Sm2RuGe2 (C2/m): theory against experiment

Volume: calculated: r2SCAN 21.64 Å³/atom | lab: 21.35 Å³/atom (diffraction)